{"compound": "AgGaSSe", "system": "sheet", "method": "HSEsol", "calculated band gap [eV]": 0.0}
{"compound": "VTiCs6O7", "space_group": "#7", "method": "PBE+U", "lattice constant a [Å]": 7.309, "lattice constant b [Å]": 10.07, "lattice constant c [Å]": 12.44, "β of the conventional cell [°]": 124.8}
{"compound": "InScN2", "space_group": "#123", "method": "PBEsol", "volume [Å³ per atom]": 12}
{"compound": "Pb2SSe", "space_group": "#12", "method": "HSE06@PBE", "remark": "doubtful: the step to a band edge, which was taken from another method's bands, may not hold here", "calculated smallest direct gap [eV]": 0.603, "expt.": "PbS0.5Se0.5 (alloy, Fm-3m): band gap = 0.33 eV (300 K)"}
{"compound": "ZrMoO5", "space_group": "Pm", "method": "PBEsol", "formation energy [eV per atom]": -2.6}
{"compound": "AlB3N3P", "space_group": "#156", "system": "under 1.5 GPa", "method": "PBE+D3(BJ)", "volume [Å³ per atom]": 8}
{"compound": "Ta2SiGe", "space_group": "#47", "method": "PBEsol", "remark": "doubtful: it includes the strain energy of another functional's geometry", "formation energy [eV per atom]": -0.2}
{"compound": "cotunnite-type stannous chloride", "space_group": "#62", "method": "PBEsol", "calculated band gap [eV]": 2.9, "expt.": "band gap = 3.9 eV (300 K, diffuse reflectance)"}
{"compound": "TaRu3", "space_group": "R-3m", "method": "PBEsol", "remark": "doubtful: it includes the strain energy of another functional's geometry", "energy relative to the Pm-3m structure [meV/atom]": -1.14}
{"compound": "Zn2ZrTiO6", "space_group": "C2/m", "method": "PBE", "shortest distance from O to its first shell of neighbours [Å]": 1.901, "longest distance from O to its first shell of neighbours [Å]": 2.195}
{"compound": "tetradymite-type Sb2SeTe2", "space_group": "#166", "system": "+2.25% strain along the [11-20] axis, no transverse cell relaxation", "method": "SevenNet-0+D3(BJ) (machine-learned potential)", "remark": "without LO-TO splitting", "highest zone-center phonon frequency [cm⁻¹]": 171, "expt.": "unstrained Sb2SeTe2 (rhombohedral tetradymite-type, R-3m): highest zone-centre phonon = 168 cm⁻¹ (300 K, polarised micro-Raman)"}
{"compound": "GeSi5", "space_group": "#10", "method": "r2SCAN", "volume [Å³ per atom]": 21}